Calculated properties

| Crystal | Space group | Functional | Result | experiment |
|---|---|---|---|---|
| Ba2Cu4EuO8 | Cmmm | r2SCAN meta-GGA | volumetric mass density 6.59 g/cm³; signed distance to the hull of all other phases (positive above) -16 meV atom⁻¹; E_coh 4.76 eV/atom; density of states at the Fermi energy 0.14 per eV per atom | - |
| CaYO2(NO2) | Cm | HSE06 hybrid DFT | average volume per atom 13.9 Å³ per atom | - |
| CrLa2O4 | I4/m | r2SCAN+U | net spin moment 0.00 μB per atom | - |
| nickel hydride | F-43m | GGA-PBE | net spin moment 0.00 μB per atom | - |
| Na3Fe6O10 | C2/c | r2SCAN+U | net spin moment 1.11 μB per atom | - |
| BaMnNO | P4/nmm | r2SCAN meta-GGA | signed distance to the hull of all other phases (positive above) -6 meV atom⁻¹ | - |
| Fe5N4 | R3m | r2SCAN meta-GGA | net spin moment 0.00 μB per atom | - |
| Cu3KS2 | C2/m | r2SCAN meta-GGA | average volume per atom 17.8 Å³ per atom | volume 18.23 Å³/atom (diffraction) |
| Hf2CoCu | Fm-3m | GGA-PBE | volumetric mass density 12.15 g/cm³; signed distance to the hull of all other phases (positive above) 39 meV atom⁻¹; E_coh 5.58 eV/atom; density of states at the Fermi energy 0.75 per eV per atom | - |
| DyRbSe4 | P4/nbm | r2SCAN meta-GGA | volumetric mass density 5.53 g/cm³; signed distance to the hull of all other phases (positive above) 1 meV atom⁻¹ | - |
| Ba2VO(PO4)2·H2O | Cm | r2SCAN+U | maximum local magnetic moment 0.73 μB; magnetisation μ0M 0.00 T; ferromagnetic stabilization energy relative to the lowest competing magnetic order -2 meV per magnetic atom | - |
| Fe2N3NiSr2 | C2/c | GGA-PBE | formation energy per atom -0.55 eV/atom | - |